Calculated properties

GaInP2 (P3m1); DFT (PBEsol); atomic volume: 22.7 Å³ per atom
alpha-Sn (Fd-3m, no. 227), P = 1.5 GPa; RPBE; atomic volume: 36.5 Å³ per atom [experimental value: Sn (Fd-3m) at ambient pressure: volume 34.19 Å³/atom (diffraction)]
KNaVO3 (C2/c); PBE+U; highest spin magnetic moment among all atomic sites: 1.040 μB
ScAuZn (P6_3/mmc, no. 194); DFT (PBE); atomic volume: 18.2 Å³ per atom
Rb2Mg8YLuSb8 (C2/m, no. 12), (001)-plane biaxial strain: +2%; TPSS (remark: doubtful); average electron effective mass: 0.28 m_0
Cd3Zn5S8 (P3m1, no. 156); DFT (PBEsol); average electron effective mass: 0.15 m_0
CoNiGeSi (Pmmm, no. 47), P = 9 GPa; DFT (PBEsol); calculated VBM–CBM gap: 0.00 eV
LaFeSi (P4/nmm, no. 129), -3% axial strain in the [001] direction; r2SCAN meta-GGA; N(E) within ~0.2 eV of E_F: 0.894 states/eV per atom; energy relative to the unstrained structure: 2.538 meV/atom; axial stress under uniaxial loading (tensile positive): -1.351 GPa
TiCu (P-6m2, no. 187), P = 10 GPa; DFT (PBEsol); N(E) within ~0.2 eV of E_F: 0.946 states/eV per atom; average electron speed at the Fermi level: 3.200 10⁵ m/s
AgCu2AuSn2 (I4mm), +2% biaxial strain in the (100) plane; PET-MAD-S 1.6 (machine-learned potential); atomic volume: 18.6 Å³ per atom
Li3SI (R3, no. 146); r2SCAN+D4; calculated minimum direct band gap: 4.141 eV
Pd2CuAl (P-6m2, no. 187), P = 4 GPa; DFT (PBEsol); N(E) within ~0.2 eV of E_F: 0.496 states/eV per atom
cubic KZnF3, -1% axial strain in the [001] direction; DFT (PBEsol); energy relative to the unstrained structure: 0.614 meV/atom; axial stress under uniaxial loading (tensile positive): -1.147 GPa
WSn2 (P6422); DFT (PBEsol); ΔE_f: 0.42 eV/atom
HfTi3N4 (Cmmm), +2% biaxial strain in the (001) plane; PET-OMAD-S (machine-learned potential); atomic volume: 10.1 Å³ per atom
ZrSi3Ge4 (P3m1, no. 156); SCAN; calculated VBM–CBM gap: 0.24 eV
ScGaO3 (R3c, no. 161), [0001] axis strained by -3%, remaining dimensions unchanged; GLLB-SC (remark: doubtful); hole effective mass (harmonic mean over directions): 1.104 m_0
Ga2B2N3P (Cm, no. 8), using the Al2B2N3P cell parameters; RPBE; average electron effective mass: 0.37 m_0
MnCoAl2 (P4/mmm, no. 123); PET-OMat-S (machine-learned potential); atomic volume: 12.2 Å³ per atom
L12 NbRh3; DFT (PBEsol); stiffness matrix element C44: 203.4 GPa; Poisson's ratio ν_H in the Hill approximation: 0.254; longitudinal sound velocity v_l (polycrystalline): 6.572 km s⁻¹; polycrystalline shear wave velocity: 3.775 km s⁻¹; Θ_D (elastic): 515.5 K
NaO (Immm, no. 71), -3.6% biaxial strain parallel to (010), zero out-of-plane strain; GW (G0W0@PBE); calculated minimum direct band gap: 5.456 eV
Ni3Cu (I4/mmm); DFT (PBE); average electron speed at the Fermi level: 2.124 10⁵ m/s; spin polarization near E_F: -68.33 %; highest spin magnetic moment among all atomic sites: 0.554 μB; free-carrier plasma energy averaged over all directions: 5.277 eV; Drude ħω_p (ab-plane component): 5.407 eV; c-axis unscreened plasma energy: 5.008 eV
Fe3Ni2 (Fmmm, no. 69); MACE-MPA-0 (machine-learned potential); lowest zone-centre optic mode frequency (negative when imaginary): 94.99 1/cm
Pd2Si (Fm-3m, no. 225); MACE-MPA-0 (machine-learned potential); bulk elastic modulus: 137 GPa